Compound & Symmetry & System & experiment & Functional & Remark & Result \\
\hline
NiPdSi$_{2}$ & Pmn2$_{1}$ & - & - & PET-OMat-S (machine-learned potential) & - & lowest zone-centre optic mode frequency (negative when imaginary) 101.0 cm⁻¹ \\
MgCdTe$_{2}$ & R3m & - & - & DFT (PBE) & - & calculated E$_{gap}$ 1.2 eV \\
vanadium & Im$\bar{3}$m & at 3 GPa & - & RPBE & - & DOS within ~0.2 eV of E$_{F}$ 1.806 states/eV per atom; average Fermi velocity 3.845 10⁵ m/s \\
TaCuAl$_{10}$ & R$\bar{3}$ & +2% uniaxial strain parallel to [0001] & - & DFT (LDA) & - & DOS within ~0.4 eV of E$_{F}$ 0.447 states/eV per atom \\
Mg$_{7}$Li & P$\bar{6}$m2 & - & - & DFT (PBEsol) & - & E$_{f}$ 0.0 eV/atom \\
Ti3Nb2N5 & R-3m & -3.6% biaxial strain in the (10-10) plane, other dimensions held & - & DFT (PBE) & - & nearest-neighbor distance averaged over all atoms 2.084 Å; smallest first-neighbour distance of niobium 2.140 Å; longest Nb–neighbour distance in the first coordination sphere 2.171 Å \\
W$_{3}$MoS$_{7}$Te & - & sheet, biaxial in-plane strain ε = +1.2% & - & HSE06@PBE & doubtful & electron affinity (EA) 3.5 eV \\
rock-salt holmium mononitride & - & - & volume 14.44 Å³/atom (diffraction) & PET-OMat-S (machine-learned potential) & - & atomic volume 14 Å³ per atom \\
SnGeO4 & I41md & -1.5% biaxial strain in the (001) plane & - & DFT (PBEsol) & - & strain perpendicular to the (001) plane 1.025 % \\
PbCaTi$_{2}$O$_{6}$ & P4/mmm & at 3 GPa & - & DFT (PBEsol) & - & calculated minimum direct energy gap 2.125 eV \\
TiSi2O6 & C222 & C222 order with 67% unlike pairs & - & PBE+U & - & atomic volume 16 Å³ per atom \\
SnSSe & R3m & - & - & optB88-vdW & - & atomic volume 24 Å³ per atom \\
γ-indium monoselenide & R3m & - & a = 4.005, c = 24.96 Å (rhombohedral, X-ray diffraction), density 5.59 g/cm³ (rhombohedral) & PBE+D3(BJ) & - & unit-cell parameter a 4.038 Å; lattice constant c 24.92 Å; density ρ 5.487 g/cm³; nearest-neighbor distance averaged over all atoms 2.662 Å; smallest first-neighbour distance of selenium 2.662 Å; longest Se–neighbour distance in the first coordination sphere 2.662 Å \\
Au$_{5}$Cl$_{4}$Br & I4/mmm & - & - & DFT (PBEsol) & - & lowest zone-centre optic mode frequency (negative when imaginary) -44.73 cm⁻¹ \\
lanthanum platinum bismuthide & F$\bar{4}$3m & same cell size and shape as DyPtBi & - & MACE-MPA-0 (machine-learned potential) & - & bulk modulus B$_{0}$ 136 GPa \\
La$_{3}$MnO$_{6}$ & Cmc2$_{1}$ & - & - & DFT (r2SCAN) & - & calculated E$_{g}$ sampled on the k-grid (possibly larger than the full-zone gap, set to 0 when less than 0.1 eV) 0.58 eV \\
B2 AlNi & Pm$\bar{3}$m & - & volume 11.96 Å³/atom (diffraction) & PET-MAD-S 1.6 (machine-learned potential) & - & atomic volume 12 Å³ per atom \\
InTe & P63/mmc & - & - & PBE+D3(BJ) & - & modulus of rigidity (Hill average) 12.79 GPa; E$_{VRH}$ 32.35 GPa; elastic modulus C$_{11}$ 50.01 GPa; elastic modulus C$_{12}$ 16.33 GPa; elastic modulus C$_{13}$ 10.68 GPa \\
D022 tantalum trialuminide & - & - & formation enthalpy -95.3 kJ/mol (298 K, Knudsen effusion mass spectrometry) & DFT (PBE) & - & E$_{f}$ -0.3 eV/atom \\
InGaPAs & P3m1 & - & - & DFT (PBEsol) & - & atomic volume 24 Å³ per atom \\
CoRhNi$_{2}$Cu$_{2}$ & Pmm2 & - & - & DFT (PBE) & - & magnetization M 0.6 Bohr magnetons per atom \\
CsI & Fm-3m & +3% biaxial strain in the (001) plane & unstrained CsI (cubic, Pm-3m): density 4.51 g/cm³ (298 K) & DFT (PBEsol) & - & density ρ 3.664 g/cm³; nearest-neighbor distance averaged over all atoms 3.799 Å; smallest first-neighbour distance of cesium 3.799 Å; longest Cs–neighbour distance in the first coordination sphere 3.937 Å; strain perpendicular to the (001) plane -0.613 % \\
Zn$_{2}$InAl$_{3}$O$_{8}$ & R$\bar{3}$m & - & - & PBE0@PBE & - & calculated E$_{gap}$ 5.3 eV \\
NaCrSe$_{2}$ & R$\bar{3}$m & -0.75% uniaxial strain parallel to [1$\bar{1}$00] & unstrained NaCrSe2 (R-3m): saturation moment per atom 0.75 μB (single crystal, in a saturating field, 2 K, SQUID magnetometry) & DFT (PBEsol) & - & magnetization M 0.8 Bohr magnetons per atom \\